Crystal & Symmetry & Case & Functional & Remark & Result & experimental value \\
\hline
ordered Al$_{0.25}$Ga$_{0.75}$Bi & P$\bar{4}$3m & - & PET-OMAD-S (machine-learned potential) & - & volume per atom 31.8 Å³ per atom & - \\
Na2MgGeO4 & C2/m & +1.5% biaxial strain in the (001) plane & PBEsol & - & lattice parameter a 10.97 angstrom; lattice constant b 3.034 angstrom; c lattice constant 5.151 angstrom; volumetric mass density 4.075 g/cc; mean distance to the closest neighbouring atom 2.045 angstrom; smallest first-neighbour distance of germanium 1.879 angstrom & - \\
WS$_3$ (tungsten trisulfide) & P4/nmm & - & PET-OMAD-S (machine-learned potential) & doubtful: it relaxed to a cell whose proportions differ from the given one's by over 8%; without LO-TO splitting & highest phonon wavenumber at q = 0 (without LO–TO splitting) 539 cm-1 & - \\
HfIn & Pnma & - & PBEsol & - & N(E) within ~0.2 eV of E$_F$ 0.600 states/eV per atom & - \\
Sb$_2$OSe$_2$ & P4/nmm & -1% uniaxial strain along [100] & PBE+D3(BJ) & - & volume per atom 21.8 Å³ per atom & - \\
GeSiO3 & - & sheet & PBEsol & - & electron affinity χ 1.57 eV & - \\
YLu$_3$Ni$_4$Sb$_4$ & P$\bar{4}$3m & at 12 GPa & PBEsol & without LO-TO splitting & highest phonon wavenumber at q = 0 (without LO–TO splitting) 260 cm-1 & - \\
GaAlO3 & Cm & -1.5% biaxial strain in the (100) plane & PBEsol & - & volume per atom 9.9 Å³ per atom & - \\
Sb$_5$Al$_2$P$_2$As$_5$ & R3m & - & r²SCAN & - & volume per atom 31.5 Å³ per atom & - \\
AlB2-type holmium diboride & - & -2% biaxial strain in the (0001) plane & PBE+U & doubtful & N(E) within ~0.2 eV of E$_F$ 0.360 states/eV per atom; spin polarization near E$_F$ -8.18 % & - \\
InAlN2 & Cm & - & PET-OMAD-S (machine-learned potential) & - & bulk modulus 160 GPa & - \\
NbWAlC & P-6m2 & at 8 GPa & PBEsol & - & N(E) within ~0.2 eV of E$_F$ 0.359 states/eV per atom & - \\
TiNiGe & Pnma & - & vdW-DF-cx & - & volume per atom 13.8 Å³ per atom & - \\
TaNiSi & F$\bar{4}$3m & - & PET-OMat-S (machine-learned potential) & - & bulk modulus 197 GPa & - \\
Zn2SSe & P-4m2 & - & GLLB-SC & - & electron effective mass m* 0.15 m₀ & - \\
wurtzite aluminum phosphide & - & - & LDA & - & volume per atom 20.0 Å³ per atom & - \\
wurtzite GaN & P63mc & - & SevenNet-0 (machine-learned potential) & - & volume per atom 11.7 Å³ per atom & volume 11.52 Å³/atom (diffraction) \\
WSeTe & P6$_3$mc & +1.5% biaxial strain in the (0001) plane, other dimensions held & HSE06@PBE & - & theoretical E$_g$^dir 1.758 eV & - \\
Ba2SnGeS4 & - & sheet & LDA & - & orientationally averaged effective hole mass (harmonic average) 0.309 m₀ & - \\
NbSe2 & - & sheet & r²SCAN & - & work function φ 5.72 eV & - \\
CoPtNi$_6$ & P4/mmm & - & MACE-MPA-0 (machine-learned potential) & - & second-order elastic constant C$_{44}$ 130.7 GPa & - \\
IrCu & Pm$\bar{3}$m & - & PBEsol & doubtful & magnetization M 0.28 μ_B/atom & - \\
AsSbSTe$_2$ & R3m & - & LDA & - & electron effective mass m* 0.28 m₀ & - \\
ordered Ge$_{0.75}$Si$_{0.25}$O$_2$ & P2/m & - & GLLB-SC & - & theoretical E$_g$^dir 3.785 eV & - \\
NaCrSe2 & R-3m & -0.75% uniaxial strain along [1-100] & LDA & doubtful & electron effective mass m* 0.33 m₀ & - \\
NbReS$_2$Te$_2$ & Pmn2$_1$ & -1.2% biaxial strain in the (001) plane & LDA & - & volume per atom 20.6 Å³ per atom & - \\
ordered PdIn$_{0.5}$Al$_{1.5}$ & Fmm2 & - & vdW-DF & - & E$_f$ -0.43 eV per atom & - \\
rutile magnesium fluoride & P4$_2$/mnm & - & HSE03 & - & theoretical E$_g$^dir 9.020 eV & band gap 12.4 eV (reflectance) \\
BaEuHf$_2$O$_6$ & P4/mmm & on the lattice of BaEuTi2O6 & PBEsol & - & mean distance to the closest neighbouring atom 2.124 angstrom; average Hf-site bond length (6 nearest neighbors) 1.966 angstrom & - \\
WTeO$_6$ & P4/mbm & - & PET-MAD-S 1.6 (machine-learned potential) & - & volume per atom 13.0 Å³ per atom & - \\
As$_2$S$_3$ (arsenic trisulfide) & C2/m & - & HSE06 & - & theoretical E$_g$^dir 1.634 eV & As2S3 (phase not stated): smallest direct gap 2.9 eV (single crystal, optical absorption and reflectivity) \\
LaBiAl$_2$O$_6$ & P$\bar{3}$m1 & - & HSE06@PBE & - & theoretical E$_g$^dir 3.853 eV & - \\